compound & symmetry & theory & remark & calculated E_gap [eV] & experimental value \\
\hline
uranium nitride (UN) & R-3m, rhombohedral & HSE06 & - & 0.00 & UN (Fm-3m): band gap 0 eV (a metal, no gap) \\
KGaSb4 & Pnma, orthorhombic & HSE06 & - & 0.76 & - \\
Ag3TeS & P21/c, monoclinic & HSE06 & - & 0.00 & - \\
RbBaVS4 & P21/m, monoclinic & evGW0 & - & 3.43 & - \\
Ga2Se5 & C2/m & HSE06 & - & 1.86 & - \\
Sc2Rh5Si & Cmmm, orthorhombic & r2SCAN & - & 0.00 & - \\
Y3Pd5 & P-62m & r2SCAN & - & 0.00 & - \\
NdFe2SiC & Cmcm, orthorhombic & r2SCAN & 4f levels left out & 0.00 & - \\
delta-potassium hexafluoroaluminate & - & HSE06 & - & 8.83 & - \\
SrMg7Hg8Cd16Se32 & P-42m, tetragonal & HSEsol & - & 1.51 & - \\
Lu3Os2Ga9 & Immm & r2SCAN & - & 0.00 & - \\
CaZn2Te3 & Cc, monoclinic & DD-RSH-CAM with spin-orbit coupling & - & 2.75 & - \\
Ag2GeS3 & Cmc21, orthorhombic & DD-RSH-CAM with spin-orbit coupling & - & 2.05 & band gap 1.98 eV (optical absorption edge) \\
GaCrTeO6 & P42nm, tetragonal & HSE06 & - & 3.58 & - \\
SrIrO4 & C2/c & HSE06 & - & 1.92 & - \\
Cu2HgSe3 & R3m & HSE06 & - & 0.00 & - \\
Ca3PbS4 & Pmmm & HSE06 & - & 2.58 & - \\
GeW7Si16O48 & C2, monoclinic & r2SCAN+U & - & 1.91 & - \\
CrSn8Ge7F48 & Fmmm, orthorhombic & r2SCAN0 & - & 2.53 & - \\
Rb2TeSe4 & C2/m, monoclinic & HSE06 & - & 1.67 & - \\
Ba3NiNb2O9 & P-3m1 & HSE06 & - & 4.29 & - \\
TiMoN2 & Pnma, orthorhombic & HSE06 & - & 0.00 & - \\
Na2NiVF7 & Imma, orthorhombic & HSE06 & - & 3.65 & - \\
ordered CdTe0.8Se0.2 & Imm2, orthorhombic & DD-r2SCANH with spin-orbit coupling & - & 1.48 & CdTe0.8Se0.2 (alloy, F-43m): band gap 1.43 eV (photoluminescence) \\